Calculated properties

| Crystal | Symmetry | System | Theory | Remark | Result | expt. |
|---|---|---|---|---|---|---|
| AuNi₂Fe | Cmcm, no. 63 | - | PET-OMat, harmonic, on a structure that the potential relaxed and DFT didn't | - | lowest optical phonon at Γ (negative if imaginary) by a learned potential 8 cm⁻¹; highest phonon at Γ without the LO shift by a learned potential 284 cm⁻¹; lowest phonon among the waves that double the cell (negative if imaginary) by a learned potential 3 cm⁻¹; most imaginary phonon (negative, or 0 if there is none) by a learned potential 0 cm⁻¹; top of the phonon spectrum by a learned potential 300 cm⁻¹; mean phonon frequency by a learned potential 172 cm⁻¹ | - |
| TiPtEuTe₅ | Pm, no. 6 | - | r2SCAN | the magnetic order is undecided | largest atomic moment 6.76 μB; magnetisation 0.34 T; size of the spin polarisation at Fermi level 90 %; lead of parallel spins over the best other order 1 meV per magnetic atom | - |
| SnCoGe | Pmc2₁, no. 26 | - | r2SCAN | - | formation energy 0.0 eV/atom | - |
| VAl₂Cd₄Li₅S₁₂ | P2, no. 3 | - | r2SCAN | - | volume 22 Å³/atom | - |
| Lu2Cr7N9 | C2/m | - | HSE06 | - | formation energy -1.0 eV/atom | - |
| Sr2ErRuO6 | P21/c | - | r2SCAN | 4f moments left out | largest atomic moment 1.59 μB; magnetisation 0.00 T; lead of parallel spins over the best other order -39 meV per magnetic atom | ordered moment 4.59 μB (for Er, at 4.2 K, by neutron diffraction) |
| BeCoSi | Cmcm, no. 63 | spin-paired calculation | r2SCAN | - | volume 10 Å³/atom | - |
| ScMgNi5 | P3m1 | - | r2SCAN | - | formation energy -0.3 eV/atom | - |
| Pb₃CaSe₄ | Pm3̄m, no. 221 | - | G₀W₀@HSE06 with spin-orbit coupling | - | inversion energy by G0W0 (negative if inverted) 0.42 eV; margin of the class by G0W0 0.42 eV; lasting inversion energy by G0W0 0.42 eV | - |
| CuPdTe3 | P-3m1 | - | r2SCAN | - | magnetic moment 0.0 μB/atom | - |
| W₄YB | C2/m, no. 12 | - | r2SCAN | - | density 14.01 g/cm³; energy above competing phases 60 meV/atom; cohesive energy 7.14 eV/atom; states at Fermi level 0.45 per eV per atom | - |
| Ti₄HfSe₁₀ | P3̄m1, no. 164 | - | r2SCAN+rVV10 | - | formation energy -1.3 eV/atom | - |
| zircon-type VHoO₄ | - | - | the RPA on two polymorphs | - | correction by the RPA to the energy above the start 0.0 meV per atom; energy above the start by the RPA 0.0 meV per atom | - |
| HfSb(100) surface | P2₁3, no. 198 | - | r2SCAN | - | work function 4.0 eV | - |
| BiCsSe₃ | P1̄, no. 2 | spin-paired calculation | r2SCAN | - | formation energy -0.7 eV/atom | - |
| LiPdAg4 | C2/m | - | r2SCAN | - | bulk modulus 96 GPa | - |
| IrNiCl₅ | C2/m, no. 12 | - | r2SCAN+U+rVV10 | - | formation energy -0.8 eV/atom | - |
| ZrAlLaO₅ | P1̄, no. 2 | - | r2SCAN | - | formation energy -3.6 eV/atom | - |
| IrMn₃B | Pm3̄m, no. 221 | - | r2SCAN | - | largest atomic moment 2.98 μB; magnetisation 0.00 T; size of the spin polarisation at Fermi level 0.00 %; lead of parallel spins over the best other order -136 meV per magnetic atom | - |
| SnHg₂Sc | I4/mmm, no. 139 | - | r2SCAN+rVV10 | - | volume 22 Å³/atom | - |
| ZrTiVMnGe2 | Pmc21 | - | r2SCAN | - | density 6.68 g/cm³; energy above competing phases 40 meV/atom; cohesive energy 4.97 eV/atom; states at Fermi level 0.42 per eV per atom | - |
| MgAs₂O₆ | P3̄1m, no. 162 | - | diffusion Monte Carlo on cohesion (with LDA's fixed nodes, against r2SCAN+rVV10) | - | correction by diffusion Monte Carlo to the cohesive energy -0.04 eV per atom | - |
| CoAu2Mo2Te5 | P21/m | - | r2SCAN+rVV10 | - | density 9.42 g/cm³; energy above competing phases 173 meV/atom; cohesive energy 3.75 eV/atom; states at Fermi level 0.39 per eV per atom | - |
| MoSbO₅ | P2₁/c, no. 14 | spin-paired calculation | r2SCAN+rVV10 | - | density 6.17 g/cm³; cohesive energy 5.07 eV/atom; states at Fermi level 0.293 per eV per atom | - |